Computed values

Ta2NbCrN4 (space group P3m1), -1.5% biaxial strain in the (11-20) plane by DFT-PBE => density of states within about 0.2 eV of the Fermi level 0.356 states/eV per atom, spin polarisation near the Fermi level -12.35 %, largest spin moment on one atom 1.456 μB, energy relative to the unstrained cell 6.329 meV/atom, mean in-plane stress, positive in tension -5.053 GPa
Ga3AlN3P (space group P3m1) by DFT-PBE => density of states within about 0.2 eV of the Fermi level 0.060 states/eV per atom
ZnTa2Ge (space group Pmmm, no. 47) by DFT-PBE => density of states within about 0.2 eV of the Fermi level 0.478 states/eV per atom, mean Fermi velocity 5.096 10⁵ m/s
NiAgPCl (space group R3m, no. 160), in the unit cell of AgNiPBr by WC (remark: doubtful: the average over energy may be far from the value at the Fermi level itself, and can even change the other way) => density of states within about 0.2 eV of the Fermi level 0.635 states/eV per atom
Rb3TiF6 (space group I4/mmm) by DFT-PBE => density of states within about 0.2 eV of the Fermi level 0.568 states/eV per atom, spin polarisation near the Fermi level 99.15 %, largest spin moment on one atom 1.030 μB
Ni by vdW-DF-cx => density of states within about 0.2 eV of the Fermi level 1.659 states/eV per atom, mean Fermi velocity 2.811 10⁵ m/s, spin polarisation near the Fermi level -79.36 %, shear modulus (Hill average) 102.0 GPa, Young's modulus (Hill average) 265.2 GPa, elastic constant C11 303.8 GPa [experiment: shear modulus = 77 GPa (approximate), Young's modulus = 207 GPa (fcc, average), C11 = 250 GPa (298 K)]
HfZrTiN3 (space group Imm2), -1.6% biaxial strain in the (001) plane by DFT-PBE => density of states within about 0.2 eV of the Fermi level 0.386 states/eV per atom, energy relative to the unstrained cell 9.582 meV/atom, mean in-plane stress, positive in tension -8.587 GPa
HfIn2CdO6 (space group P-6m2, no. 187) by DFT-r2SCAN => density of states within about 0.2 eV of the Fermi level 0.103 states/eV per atom
NiPtCo2Si4 (space group Pm, no. 6) by WC => density of states within about 0.2 eV of the Fermi level 0.240 states/eV per atom
ordered RuGe0.5Si0.5 (space group P4/mmm, no. 123) by DFT-PBE => density of states within about 0.2 eV of the Fermi level 0.171 states/eV per atom, mean Fermi velocity 8.108 10⁵ m/s
W2Ti2C3N (space group Fmm2, no. 42) by DFT-PBE => density of states within about 0.2 eV of the Fermi level 0.742 states/eV per atom, spin polarisation near the Fermi level 6.13 %, largest spin moment on one atom 0.135 μB
PdNiGe (space group P3m1), +1.6% biaxial strain in the (0001) plane by r²SCAN+rVV10 => density of states within about 0.2 eV of the Fermi level 0.528 states/eV per atom
Au2In2Bi (space group P3m1) by DFT-r2SCAN => density of states within about 0.2 eV of the Fermi level 0.402 states/eV per atom
SiSbCl (space group P3m1, no. 156) by r²SCAN+rVV10 (remark: doubtful) => density of states within about 0.2 eV of the Fermi level 0.197 states/eV per atom
hcp Li by DFT-PBE => density of states within about 0.2 eV of the Fermi level 0.493 states/eV per atom, mean Fermi velocity 7.638 10⁵ m/s, Drude plasma energy (mean over directions) 6.531 eV, Drude plasma energy (in the basal plane) 6.531 eV, Drude plasma energy (along c) 6.533 eV, resistivity times mean free path, ρλ (mean over directions) 9.530 10⁻¹⁶ Ω m² [experiment: Li (Im-3m): plasma energy = 6.4 eV (Drude fit to optical data), plasma energy = 6.4 eV (by fitting optical data)]
TaTiSiGe (space group Pmm2, no. 25), uniaxial strain ε = +2% along [010] by DFT (LDA) => density of states within about 0.2 eV of the Fermi level 0.538 states/eV per atom